Calculated properties

Formula	Space group	Case	Method	Remark	Result	measured
SrGaAl2As	P3m1	Cd atom occupying a Ga lattice site (Cd_Ga), 1 of 6 replaced	SCAN	-	mean density of states in a window of roughly ±0.4 eV centred on E_F 0.244 states/eV per atom	-
Cu4Al	R-3m	(10-11) face, 9.2-Å-thick slab	EAM (force field)	-	specific surface energy 1.35 J/m²	-
β-indium(II) selenide	-	2D slab, thickness of 2 layers	PBE+D3	-	EA 4.61 eV	InSe (layered, R3m): electron affinity 4.45 eV (few layers)
Ga6P3Sb2As	Pm	-	r2SCAN	-	volume per atom 23.3 Å3/atom	-
Mn2NiAg	P4/mmm	-	MACE-MPA-0 (machine-learned potential)	-	formation enthalpy 0.11 eV per atom	-
Pt7Au	Fm-3m	-	r2SCAN	-	mass per unit volume 20.89 g/cm³; mean NN distance 2.800 Å; lattice constant a 7.921 Å; Pt–neighbour distance averaged over the 12 closest atoms 2.800 Å; Au–neighbour distance averaged over the 12 closest atoms 2.800 Å	-
InGa2AsSb2	I-4m2	Sn atom occupying an In lattice site (Sn_In), 1 of 5 replaced	PBE	doubtful: it includes the strain energy of another functional's geometry	energy of substitution 0.16 eV	-
TaNbSe8	P422	-	PBE	-	formation enthalpy -0.53 eV per atom	-
thallium gallium selenide (TlGaSe2)	I4/mcm	-	GW (G0W0@PBE)	-	theoretical energy band gap 0.98 eV	TlGaSe2 (C2/c): band gap 1.93 eV
β-NaS	P63/mmc	Sb substituting for S, under +1% of biaxial strain in the (0001) plane, 1 in 16	PBEsol	-	total magnetization of the cell 0.997 μ_B; maximum site-projected spin moment 0.229 μ_B	-
PtNiGe2	Pmc21	(010) face, 12.1-Å-thick slab	r²SCAN+rVV10	-	mean density of states in a window of roughly ±0.2 eV centred on E_F 0.536 states/eV per atom	-
K4AgAuP2	C2/m	-	AM05	doubtful: it includes the strain energy of another functional's geometry	ΔH_mix relative to K2AuP (Cmcm) and K2AgP (Cmcm) -2.416 meV atom⁻¹	-
Co2Ag2Al3	Cm	(010) face, 4.3-Å-thick slab	PBE	-	mean density of states in a window of roughly ±0.2 eV centred on E_F 1.536 states/eV per atom	-
WTaS2Se2	P3m1	neutral W antisite on the Ta site (W_Ta), 24-atom host supercell	optB88-vdW	-	mean density of states in a window of roughly ±0.4 eV centred on E_F 0.289 states/eV per atom	-
tantalum(V) oxide (Ta2O5)	Pmmn	(010) face, 19.7-Å-thick slab	PBE	-	EA 4.53 eV	Ta2O5 (phase not stated): electron affinity 3.3 eV
CoFe	-	film, in (110) orientation,, approximately 10 Å thick, with Hf on the outermost Fe sites	PBE	-	mean NN distance 2.435 Å; thickness between the outermost atoms 8.865 Å; shortest interatomic distance between a substituted site and the remainder of the film 2.523 Å	-
SrAl2Si2	P-3m1	neutral Sr interstitial (Sr_i), 45-atom host supercell	PBE	-	largest host-atom relaxation distance 0.270 Å	-
SnGeSeTe	Pm	2D slab, 1 monolayer	LDA	doubtful	ionization energy 4.48 eV	-
indium monobismuthide (InBi)	F-43m	Sn atom occupying an In lattice site (Sn_In), 1 of 16 replaced	r2SCAN	-	lattice constant a 6.776 Å; ⟨d⟩ from the doped site to its 4 NNs 2.961 Å; volumetric strain based on volume per atom 0.815 %	-
GeCrTe3	R-3	2D slab, 1 monolayer	PBE+D3(BJ)	-	theoretical energy band gap 0.22 eV	bulk GeCrTe3 (R-3): band gap 0.6 eV (indirect, approximate)
InGaS2	R3m	2D slab, thickness of 3 layers	r²SCAN+D3(BJ)	doubtful	ionization energy 6.60 eV	-
trisilver arsenide (Ag3As)	P63/mmc	(0001) face, 7.2-Å-thick slab	RPBE	doubtful: it includes the strain energy of another functional's geometry	specific surface energy 0.43 J/m²	-
cadmium(II) sulfide (CdS)	P63mc	(10-10) face, 7.3-Å-thick slab	PBE	-	ionization energy 5.84 eV	CdS (phase not stated): ionisation energy 7.26 eV (photothreshold)
Mg5In	P-62m	(10-10) face, 19.2-Å-thick slab	PBE	-	mean NN distance 3.145 Å; film thickness (nucleus to nucleus) 17.58 Å; min. internuclear distance 3.106 Å	-